Computed values

At the BLYP level, Ga3Al2Sb5 in R3m (at 6 GPa) (remark: doubtful: the gap is so narrow that the bands may be inverted) shows a hole mass (harmonic mean over directions) of 0.391 m_e.
According to DFT (PBEsol), Mo2Cr2CN3 in P-6m2 (P-6m2 order with 15% unlike pairs) has a volume of 9.0 Å³ per atom.
According to GFN1-xTB (tight binding), cubic Nb in Im$\bar{3}$m has a bulk modulus of 101 GPa. Experimentally, it has a bulk modulus of 170.3 GPa (bcc, polycrystal, 298 K).
At the DFT (PBE) level, rhombohedral Hg$_{7}$Se$_{2}$Te$_{5}$ in R3m shows a volume of 35.1 Å³ per atom.
At the MACE-MPA-0+D3(BJ) (machine-learned potential) level, trigonal ordered GaTe$_{0.5}$Se$_{0.5}$ in P3m1 (-0.8% equibiaxial strain in (0001)) shows a lowest optical phonon at the zone centre (negative if imaginary) of 23.00 cm⁻¹.
According to SCAN, orthorhombic In$_{4}$BP$_{4}$As in Imm2 has a theoretical smallest direct gap of 0.286 eV.
At the DFT (PBEsol) level, a sheet of BiSnSbTe$_{4}$ shows a hole mass (harmonic mean over directions) of 0.462 m_e.
According to PW91, Ti12In2TlSn in P-6m2 (+1.5% uniaxial strain along [0001]) has a density of states within about 0.4 eV of the Fermi level of 1.223 states/eV per atom.
According to GW (G0W0 from PBE), B1 RbBr has a theoretical smallest direct gap of 6.678 eV. In the lab, it shows a band gap of 7.4 eV (rocksalt).
At the r2SCAN+rVV10 level, rhombohedral ordered In$_{0.5}$Ga$_{0.5}$As in R$\bar{3}$m (remark: doubtful) shows a mean Fermi velocity of 7.757 10⁵ m/s.
According to MACE-MPA-0 (machine-learned potential), hexagonal Ga$_{2}$Y in P6/mmm (-1.5% [0001] uniaxial strain) has a volume of 21.0 Å³ per atom. Measurements on unstrained Ga2Y (P6/mmm) find a volume of 21.10 Å³/atom (diffraction).
At the HSE06@PBE level, MgZnO2 in P3m1 (P3m1 order with 50% unlike pairs) shows a theoretical band gap of 3.47 eV. Experiment gives Mg0.5Zn0.5O (alloy) a band gap of 4.5 eV (film).